Computed values

We ran GGA-PBE on monoclinic LiYO2 (P21/c) (+2.4% biaxial strain in the (001) plane, other dimensions held) and found that its mean distance to the nearest neighbour is 2.035 Å, its shortest distance from Li to its first shell of neighbours is 1.939 Å and its longest distance from Li to its first shell of neighbours is 2.033 Å. When magnesium aluminium oxide spinel (at 1.5 GPa) is calculated with PET-MAD-S 1.6 (machine-learned potential), the volume is 9.3 Å³ per atom. Experimentally, MgAl2O4 (Fd-3m) at ambient pressure has a volume of 9.42 Å³/atom (diffraction). We ran GFN1-xTB (tight binding) on tungsten sulfide selenide (P-6m2) and found that its volume is 17.9 Å³ per atom. We ran vdW-DF-C09 on PbCdSb4O12 (P-31m) and found that its electron effective mass is 0.31 electron masses. We ran CHGNet 0.3.0 (machine-learned potential) on Ca3Hf3Cd2C2 (P-4m2) (+3% biaxial strain in the (001) plane) and found that its volume is 22.0 Å³ per atom. We ran MACE-MPA-0 (machine-learned potential) on alpha-titanium aluminium carbide 312 and found that its volume is 12.7 Å³ per atom. When CdHgSe2 (P3m1) (-0.5% biaxial strain in the (0001) plane) is calculated with HSE06, the theoretical band gap is 0.59 eV. When Ba3Pb2SnO9 (Cmmm) (at 10 GPa) is calculated with r²SCAN, the lattice constant a is 5.870 Å, the lattice constant b is 17.62 Å, the lattice constant c is 4.151 Å, the density is 8.423 g/cm³, the mean distance to the nearest neighbour is 2.224 Å and the mean distance from the Pb site to its 6 nearest neighbours is 2.096 Å. We ran LDA on Mo3CrN4 (C2/m) (at 10 GPa) and found that its density of states within about 0.4 eV of the Fermi level is 0.540 states/eV per atom and its largest spin moment on one atom is 0.595 μB. When BiGaS3 (R3c) (on the lattice of BiInS3) is calculated with PW91, the theoretical smallest direct gap is 0.829 eV. We ran HSE06 on K2AgAlCl6 (Fm-3m) (+1.6% biaxial strain in the (001) plane) and found that its theoretical smallest direct gap is 3.592 eV. We ran GGA-PBE on Fe2PtNiB2 (Fmm2) and found that its formation energy is -0.16 eV per atom. We ran WC on Be2Zn3S3Se2 (R3m) (remark: doubtful) and found that its bulk modulus is 76 GPa. When 4H-carborundum (P63mc) is calculated with GFN1-xTB (tight binding), the energy relative to the R3m structure is 4.22 meV/atom. When Ga2Al2PSb3 (Pm) (+1.5% biaxial strain in the (001) plane) is calculated with PBE+D3, the volume is 27.9 Å³ per atom. When Zr3Cu (Pm-3m) is calculated with GGA-PBEsol, the formation energy is 0.02 eV per atom. When chromium sesquioxide (R-3c) (at 7.5 GPa) is calculated with GGA-PBE, the change in volume is -3.309 %. When SnPtTe4 (P-3m1) is calculated with r²SCAN+rVV10, the volume is 28.1 Å³ per atom. We ran optB88-vdW on Si2CGe (P-4m2) and found that its formation energy is 0.26 eV per atom. We ran LDA on Sc2InAlN4 (Cm) and found that its theoretical band gap is 1.19 eV. We ran GGA-PBEsol on chromium disilicide (P6422) (+1.2% uniaxial strain along [0001]) and found that its mean transverse strain is -0.258 %. When CaHgZn2S4 (P3m1) is calculated with HSE06@PBE, the theoretical band gap is 1.86 eV. When PbSi4C5 (R3m) is calculated with GFN1-xTB (tight binding), the volume is 12.3 Å³ per atom. When Al2PSb (R3m) (-1.6% biaxial strain in the (11-20) plane) is calculated with PET-OMAD-S (machine-learned potential), the energy relative to the unstrained cell is 4.711 meV/atom and the mean in-plane stress, positive in tension is -1.954 GPa. We ran GGA-PBE on SrPbTiSnO6 (R3m) (+0.75% uniaxial strain along [0001]) and found that its volume is 13.3 Å³ per atom. When WMo3S8 (Pmm2) is calculated with PET-OMat-S+D3(BJ) (machine-learned potential), the shear modulus (Hill average) is 36.96 GPa, the Young's modulus (Hill average) is 91.97 GPa and the Poisson's ratio (Hill average) is 0.244. We ran GGA-PBE on CdMg3O4 (P3m1) (+5.4% shear strain between [0001] and [11-20]) and found that its hole mass (harmonic mean over directions) is 1.197 m_e, its energy relative to the unstrained cell is 4.200 meV/atom and its shear stress is 1.869 GPa. We ran HSE06@PBE on InGaO3 (R3c) (+3% biaxial strain in the (11-20) plane) and found that its theoretical band gap is 2.64 eV. In the lab, unstrained InGaO3 (β-Ga2O3 type, C2/m) shows a band gap of 3.3 eV (approximate). We ran r²SCAN on rock-salt GeSe (Fm-3m) and found that its volume is 22.1 Å³ per atom. Measurements on GeSe (Pnma) find a volume of 22.91 Å³/atom (diffraction). When an isolated sheet of BiInTe3 is calculated with LDA, the mean in-plane Young's modulus of the sheet is 49.72 N/m. When Ta4WN4Cl4 (P3m1) is calculated with GGA-PBE, the density of states within about 0.4 eV of the Fermi level is 0.517 states/eV per atom. When Cr2FeRuN (P4/mmm) (at 1.5 GPa) is calculated with SevenNet-l3i5 (machine-learned potential), the volume is 10.8 Å³ per atom.